Crystal  Space group  experiment  Method  Remark  Result
Hg<sub>3</sub>Y<sub>5</sub>  P6<sub>3</sub>/mcm  -  r2SCAN+rVV10  the magnetic order is undecided  maximum local magnetic moment 0.09 Bohr magnetons; J<sub>s</sub> 0.05 T; magnitude of the spin polarization at the Fermi level 15 %; ferromagnetic stabilization energy relative to the lowest competing magnetic order 1 meV per magnetic atom
Sc2S  P4/nmm  -  r²SCAN  -  maximum local magnetic moment 0.18 Bohr magnetons; J<sub>s</sub> 0.07 T; magnitude of the spin polarization at the Fermi level 11 %; ferromagnetic stabilization energy relative to the lowest competing magnetic order 13 meV per magnetic atom
neodymium chromate(V) (NdCrO<sub>4</sub>)  I4<sub>1</sub>/amd  ordered moment 0.66 μB (for Cr, 2 K, powder neutron diffraction)  r²SCAN  4f moments left out; the magnetic order is undecided  maximum local magnetic moment 0.76 Bohr magnetons; J<sub>s</sub> 0.14 T; ferromagnetic stabilization energy relative to the lowest competing magnetic order 0.0 meV per magnetic atom
FeMn<sub>7</sub>  Im-3m  -  r²SCAN  -  maximum local magnetic moment 3.61 Bohr magnetons; J<sub>s</sub> 0.52 T; magnitude of the spin polarization at the Fermi level 32 %; ferromagnetic stabilization energy relative to the lowest competing magnetic order -221 meV per magnetic atom
α-MoCl5  C2/m  -  r2SCAN+U+rVV10  -  maximum local magnetic moment 0.76 Bohr magnetons; J<sub>s</sub> 0.08 T; ferromagnetic stabilization energy relative to the lowest competing magnetic order 3 meV per magnetic atom
MoV<sub>3</sub>O<sub>6</sub>  Ia-3  -  r2SCAN+U  the magnetic order is undecided  maximum local magnetic moment 1.72 Bohr magnetons; J<sub>s</sub> 0.16 T; ferromagnetic stabilization energy relative to the lowest competing magnetic order -15 meV per magnetic atom
ZrCrAgS<sub>4</sub>  Imma  -  r2SCANh  -  maximum local magnetic moment 2.84 Bohr magnetons; J<sub>s</sub> 0.00 T; ferromagnetic stabilization energy relative to the lowest competing magnetic order -6 meV per magnetic atom
Mn<sub>3</sub>N<sub>4</sub>  Pnma  -  r²SCAN  -  maximum local magnetic moment 2.59 Bohr magnetons; J<sub>s</sub> 0.00 T; magnitude of the spin polarization at the Fermi level 0.00 %; ferromagnetic stabilization energy relative to the lowest competing magnetic order -94 meV per magnetic atom